- InScN₂ (R-3m), ε_biax = +1% in the (0001) plane: DFT (PBE) (remark: without LO-TO splitting) top zone-centre optical mode 552 cm-1
- Ta5Nb (Pmmm): PET-MAD-S 1.6 (machine-learned potential) (remark: without LO-TO splitting) top zone-centre optical mode 183 cm-1
- Al₃GaAs₄ (Amm2), biaxially strained by +2.4% in the (100) plane, cell otherwise fixed: GFN1-xTB (tight binding) (remark: without LO-TO splitting) top zone-centre optical mode 323 cm-1
- Sb₂Te₃ (antimony telluride) (Pnma): PBE+D3(BJ) (remark: without LO-TO splitting) top zone-centre optical mode 166 cm-1; vs expt.: Sb2Te3 (rhombohedral, R-3m): highest zone-centre phonon 165 cm⁻¹ (Raman spectroscopy)
- SiO2 (P6322), +1.2% biaxial strain in the (0001) plane: DFT (PBE) (remark: without LO-TO splitting) top zone-centre optical mode 1225 cm-1; vs expt.: unstrained SiO2 (P42/mnm): highest zone-centre phonon 966.2 cm⁻¹ (Raman)
- TlScSe₂ (R-3m): DFT (PBE) (remark: without LO-TO splitting) top zone-centre optical mode 257 cm-1
- AlIn₂Sc₂N₅ (R3m): PET-OMat-S+D3(BJ) (machine-learned potential) (remark: without LO-TO splitting) top zone-centre optical mode 661 cm-1
- Mn₂SrO₄ (C2/c): DFT (PBE) (remark: without LO-TO splitting) top zone-centre optical mode 664 cm-1
- SnGe4Se2Te3 (I4mm): PET-OMat-S (machine-learned potential) (remark: without LO-TO splitting) top zone-centre optical mode 199 cm-1
- 2H-tungsten diselenide, ε_biax = +3.6% in the (0001) plane: PET-OMat-S+D3(BJ) (machine-learned potential) (remark: without LO-TO splitting) top zone-centre optical mode 293 cm-1; vs expt.: unstrained WSe2 (P63/mmc): highest zone-centre phonon 310 cm⁻¹ (resonant Raman scattering)
- Rb2PbCuBr6 (Fm-3m): PET-OMat-S (machine-learned potential) (remark: without LO-TO splitting) top zone-centre optical mode 160 cm-1
- KSbO₂ (R-3m): DFT (PBE) (remark: without LO-TO splitting) top zone-centre optical mode 379 cm-1